Calculated properties

hybrid DFT (HSE06) gives Sn8S2Se3Te3 (Pmm2) a calculated minimum vertical band gap of 0.367 eV.
HSE06@PBE gives O$_{5}$Ta$_{2}$ (Cmmm, No. 65) (+0.5% biaxial strain in the (001) plane) a calculated minimum vertical band gap of 4.569 eV. In experiments on unstrained O5Ta2 (Amm2), the band gap is 4.0 eV (powder, diffuse reflectance).